optB88-vdW run on GaP [Fm-3m], on the lattice of InP finished: density of states within about 0.2 eV of the Fermi level = 0.742 states/eV per atom, mean Fermi velocity = 7.021 10⁵ m/s
GGA-PBEsol run on Ba₂TeO₅ [C2/c] finished: energy of formation = -2.15 eV per atom
SevenNet-l3i5 (machine-learned potential) run on MoV₃O₈ [C2/m] finished: lowest optical phonon at the zone centre (negative if imaginary) = -122.4 cm⁻¹
GGA-PBEsol run on alpha-bismuth ferrite, at p = 10 GPa finished: largest spin moment on one atom = 3.588 μB [experiment: BiFeO3 (R3c): ordered moment = 3.9 μB (for Fe, give or take 0.2, including the spin that spreads onto neighbouring oxygen, at 5 K, by inelastic neutron scattering, on a single crystal)]
GGA-PBEsol run on Mg₂STe [P4/mmm] finished: volume = 21.8 Å³ per atom
PBE+D3(BJ) run on GeSnS₃Se [P3m1] finished: mean electron mass = 0.38 electron masses
PET-OMAD-S+D3(BJ) (machine-learned potential) run on Bi₄Te₂Se [R3̄m], +1.6% axial strain in the [11̄00] direction finished: volume = 30.5 Å³ per atom
HSE06@PBE run on InGaS₂, 2D sheet finished: calculated smallest direct gap = 3.090 eV
PET-OMAD-S (machine-learned potential) run on Sb4Ga3P5As2 [R3m] (remark: without LO-TO splitting) finished: top optical phonon = 349 cm⁻¹
SevenNet-l3i5 (machine-learned potential) run on Zr₂CoCu [Pm], +1.5% axial strain in the [001] direction finished: energy relative to the unstrained cell = 0.444 meV/atom, uniaxial stress, positive in tension = 0.585 GPa
r²SCAN run on ScCu₂InO₄ [P3̄m1], (0001) in-plane biaxial strain of +2% finished: energy relative to the unstrained cell = 6.973 meV/atom, mean in-plane stress, positive in tension = 4.123 GPa
SevenNet-l3i5 (machine-learned potential) run on HfZrO₄ (HZO) [P2₁], (010) in-plane biaxial strain of +3.6% finished: volume = 12.5 Å³ per atom
SevenNet-0 (machine-learned potential) run on PtRh₂Ni₃Al₆ [Pmm2] (remark: doubtful: it relaxed to a cell whose proportions differ from the given one's by over 8%) finished: energy of formation = -0.85 eV per atom
PET-OMAD-S (machine-learned potential) run on Cd₂Zn₃Se₂Te₃ [R3m] (remark: without LO-TO splitting) finished: top optical phonon = 201 cm⁻¹
GGA-PBEsol run on Sn3Ge3N8 [R3] finished: calculated smallest direct gap = 0.699 eV
GGA-PBEsol run on Co₃Pt₂Cu₃ [P4mm] finished: volume = 12.1 Å³ per atom